Simulation summary

At the PBEsol level, Ta5P6 (space group P6_3/mcm) shows a formation energy per atom of -0.62 eV atom⁻¹.
At the LDA level, Cr2WTa3C6 (space group P3) shows a mean density of states in a window of roughly ±0.4 eV centred on EF of 0.427 states/eV per atom.
At the PBE+U level, KGdPdO3 (space group C2/m) shows a formation energy per atom of -2.31 eV atom⁻¹.
According to PBE, Nb5CN4 (space group R-3m) has a volume of 10.9 Å3/atom.
At the PBE+D3(BJ) level, SiSe2 (space group I-42d) shows a ΔE relative to Ibam of -14.94 meV per atom.
At the SevenNet-0 (machine-learned potential) level, MgZn3O4 (space group P3m1) (-2% uniaxial strain along [0001]) shows an energy difference ΔE with respect to the unstrained lattice of 2.049 meV per atom and a uniaxial normal stress (compression negative) of -2.574 GPa.
According to r²SCAN, ordered Ta0.5Nb0.5VO5 (space group Pm) has a computed minimum direct band gap of 2.201 eV.
At the MS2 level, fluorite-type germanium oxide shows a computed bandgap energy of 0.00 eV. In the lab, GeO2 (rutile, P42/mnm) shows a band gap of 4.68 eV.
At the PBEsol level, Al3P2As (space group P3m1) (remark: without LO-TO splitting) shows a highest Γ-point phonon frequency of 434 cm^-1.
According to PBEsol, ordered Cd0.5Zn0.5MoO4 (space group P2) ((100) plane strained biaxially by +1.6%) has a volume of 11.8 Å3/atom.
At the PBE level, Ba3Ti2SnO9 (space group Cmmm) shows a volume of 13.5 Å3/atom.
According to PBEsol, BiAsO4 (bismuth(III) arsenate) (space group I4_1/a) has a volume of 12.7 Å3/atom. In the lab, it shows a volume of 12.58 Å³/atom (diffraction).
According to MACE-MPA-0+D3(BJ) (machine-learned potential), half-Heusler LuNiBi ((001) plane strained biaxially by -0.5%) (remark: without LO-TO splitting) has a highest Γ-point phonon frequency of 171 cm^-1.
According to PBEsol, In3GaAl2N6 (space group P3m1) has an elastic Debye temperature θD of 493.3 K.
According to r²SCAN, SnC (tin carbide) (space group R3m) has a formation energy per atom of 0.70 eV atom⁻¹.
According to PBE, hexagonal Laves phase NbFe2 (strained +1.5% in shear between [0001] and [1-100]) has a mean nearest-neighbour (NN) spacing of 2.520 Å, a distance from iron to the closest atom in its first coordination shell of 2.379 Å and a d_max from Fe to its first coordination shell of 2.421 Å.
At the MACE-MPA-0 (machine-learned potential) level, La2YAl3O9 (space group P4/mmm) (-0.75% biaxial strain in the (001) plane) shows a volume of 10.7 Å3/atom.
According to SevenNet-l3i5+D3(BJ) (machine-learned potential), In4Ga3As7 (space group R3m) has an elastic constant C44 of 21.76 GPa, a Poisson's ratio (Hill) of 0.313, an empirical Vickers hardness estimate of 3.697 GPa, a speed of sound (longitudinal, polycrystalline) of 4.078 km/s, a transverse wave speed cT in a polycrystalline solid of 2.127 km/s and an elastic Debye temperature θD of 238.7 K.
According to PBEsol, WSi3O8 (space group Cmmm) has a volume of 8.7 Å3/atom.
At the PBE+D3 level, Si2N2O (space group Cmc21) shows a volume of 12.0 Å3/atom. Experimentally, it has a volume of 11.76 Å³/atom (diffraction).
At the PBE+U level, Rb3V2O2F7 (space group C2/c) shows a net magnetization of 0.14 μB per atom.
At the rev-vdW-DF2 level, Pb2Sc2Se5 (space group P-3m1) (P-3m1 order with 43% unlike pairs) (remark: doubtful) shows a mean density of states in a window of roughly ±0.4 eV centred on EF of 0.201 states/eV per atom.
According to PBEsol, In6Se7 (space group P21/m) (+0.8% uniaxial strain along [010]) has a volume of 25.4 Å3/atom. In the lab, unstrained In6Se7 (P21) shows a volume of 25.55 Å³/atom (diffraction).
According to PBEsol, Ga3Al3P5As (space group P3m1) ((0001) plane strained biaxially by +0.5%) has a hole effective mass (harmonic mean over directions) of 0.330 m₀, an energy difference ΔE with respect to the unstrained lattice of 0.540 meV per atom and a mean in-plane normal stress in the tension-positive convention of 0.930 GPa.